Simulation summary

Calculations on SrTl in Pm3̄m (under biaxial strain of +2.4% in the (001) plane) with PW91 (remark: doubtful) yield an energy relative to the unstrained cell of 5.478 meV/atom.

Calculations on CoAgAl₂ in P4/mmm (under biaxial strain of -2.4% in the (001) plane) with PET-OMat-S (machine-learned potential) yield a volume of 14.0 Å³ per atom.

Calculations on RbAgO in P4/nmm (on the lattice of RbKO) with DFT-PBEsol yield a lowest optical phonon at the zone centre (negative if imaginary) of -66.22 cm⁻¹.

With DFT-PBE, we obtain for Co₃NiSi₈ in Pmmm a density of states within about 0.4 eV of the Fermi level of 0.276 states/eV per atom.

Calculations on GdMnInO₄ in I4mm with DFT-PBEsol yield a density of 7.476 g/cm³, a mean distance to the nearest neighbour of 2.073 Å, a lattice constant a of 3.827 Å, a lattice constant c of 11.86 Å and a mean distance from the Mn site to its 4 nearest neighbours of 1.919 Å.

Calculations on KCaBi in P4/nmm with PBEsol+D3(BJ) yield a formation energy of -0.72 eV per atom.

With DFT-PBE, we obtain for TaRu in P4/mmm (+2.4% uniaxial strain along [100]) a volume of 16.1 Å³ per atom. Measurements on unstrained TaRu (P4/mmm) find a volume of 15.96 Å³/atom (diffraction).

With DFT-PBEsol, we obtain for a sheet of NiO a work function of 4.97 eV.

Calculations on NaBiSe2 in Imma with DFT-PBE yield an energy relative to the R-3m order of 63.43 meV/atom.

With DFT-r2SCAN, we obtain for niobium phosphide in P6̄m2 a lowest optical phonon at the zone centre (negative if imaginary) of 312.0 cm⁻¹.

With GFN1-xTB (tight binding), we obtain for YGa₃O₆ in R3 (under biaxial strain of -1% in the (0001) plane) an energy relative to the unstrained cell of 1.682 meV/atom and a mean in-plane stress, positive in tension of -2.774 GPa.

Calculations on Sc₂AlN₃ in I4/mmm (under biaxial strain of -1.2% in the (110) plane) with PET-OMat-S+D3(BJ) (machine-learned potential) (remark: without LO-TO splitting) yield a highest zone-center phonon of 752 cm⁻¹.

Calculations on ordered Hf₀.₅Zr₀.₅W₀.₅Mo₁.₅ in R3m (under biaxial strain of +3% in the (0001) plane) with DFT-r2SCAN yield a density of states within about 0.2 eV of the Fermi level of 0.476 states/eV per atom.

With DFT-PBEsol, we obtain for a two-dimensional crystal of LuTaS₂Se₂ (remark: doubtful) a work function of 5.72 eV.

With rSCAN, we obtain for PtPdTe4 in P2/m (remark: doubtful: it includes the strain energy of another functional's geometry) a formation energy of -0.37 eV per atom.

With WC, we obtain for Ga2AlP3 in Cm a volume of 20.6 Å³ per atom.

Calculations on KTaO3 in Pm-3m with RPBE yield a volume of 13.3 Å³ per atom. Experimentally, KTaO3 (Pm-3m) has a volume of 12.69 Å³/atom (298 K, diffraction).

Calculations on ordered CoPtGe₀.₅Si₁.₅ in Pm with RPBE yield a volume of 14.2 Å³ per atom.

With DFT-PBE, we obtain for TaFe in Cmmm a theoretical band gap of 0.00 eV.

Calculations on a two-dimensional crystal of gold(I) iodide with DFT-PBE yield an ionization energy of 5.07 eV.

With DFT-PBE, we obtain for ordered NbAs₀.₅P₀.₅ in Imm2 (uniaxial strain ∥ [100]: +0.5%) a theoretical band gap of 0.00 eV.

With DFT-PBEsol, we obtain for ordered Ga₀.₅In₀.₅AlO₃ in P3̄m1 an electron effective mass of 0.28 electron masses.

With MACE-MPA-0 (machine-learned potential), we obtain for ordered InSb₀.₂As₀.₈ in R3m (remark: without LO-TO splitting) a highest zone-center phonon of 208 cm⁻¹.

Calculations on Cr₃Fe₃Sn₂ in Amm2 with DFT-PBEsol yield a theoretical band gap of 0.00 eV.